BiIn2Cu3 (#38) was studied in r²SCAN, where its atomic volume equals 20 Å³/atom.

NbHfCSi (#160) was studied in GGA-PBEsol, where its atomic volume equals 15 Å³/atom.

ZnAu2Nb (#225) was studied in GGA-PBEsol, where its atomic volume equals 16 Å³/atom.

WFe3 (P4/mmm) was studied in GGA-PBEsol, where its atomic volume equals 12 Å³/atom.

InRb2Br4Cl (#107) was studied in r²SCAN, where its atomic volume equals 38 Å³/atom.

AlFeCuTi (#216) was studied in HSE, where its atomic volume equals 13 Å³/atom.

Within r²SCAN+D3(BJ), ZrSn2S6 (P-31c) is found to have an atomic volume of 23 Å³/atom.

Within HSE, Hf2Ti4NiSb (Pm) is found to have an atomic volume of 18 Å³/atom.

Within MACE-MPA-0 (machine-learned potential), WSi (P4/nmm) is found to have an atomic volume of 14 Å³/atom.

Within HSE, MgCdSi2As4 (I-4) is found to have an atomic volume of 24 Å³/atom.

Sn2VHfS8 (#156) was studied in r²SCAN+D3(BJ), where its atomic volume equals 21 Å³/atom.

Within r²SCAN+D3(BJ), SnCdO2 (#25) (pressurized to 8 GPa) is found to have an atomic volume of 15 Å³/atom.

Within GGA-PBEsol, InAgNiMg (#111) is found to have an atomic volume of 16 Å³/atom.

Within r²SCAN, KAt (F-43m) is found to have an atomic volume of 68 Å³/atom.

Within PET-OMAD-S (machine-learned potential), cubic double perovskite strontium aluminum niobate (+2.4% [111] uniaxial strain) is found to have an atomic volume of 12 Å³/atom.

TaLuSe4 (#13) was studied in HSE, where its atomic volume equals 24 Å³/atom.

MgCuAgSiSe4 (#82) was studied in HSE, where its atomic volume equals 24 Å³/atom.

Within EAM (force field), PtCo5MoTa (#1) is found to have an atomic volume of 13 Å³/atom.

BiAu5 (#10) was studied in LDA, where its atomic volume equals 18 Å³/atom.

Within GGA-PBEsol, In2Al3P5 (R3m) (-2% biaxial strain in the (0001) plane) is found to have an atomic volume of 22 Å³/atom.

SnNi6Cr (#123) (+1% [001] uniaxial strain) was studied in r²SCAN, where its atomic volume equals 12 Å³/atom.

Within GGA-PBEsol, silver aluminium selenide (#115) ((001) plane strained biaxially by -1.5%) is found to have an atomic volume of 24 Å³/atom. Experimentally, unstrained AgAlSe2 (I-42d) has a volume of 23.83 Å³/atom (diffraction).

Within r²SCAN, Cu2Y2Cd (#127) is found to have an atomic volume of 21 Å³/atom.

Ga2Cu3Ti5 (#156) was studied in GGA-PBEsol, where its atomic volume equals 15 Å³/atom.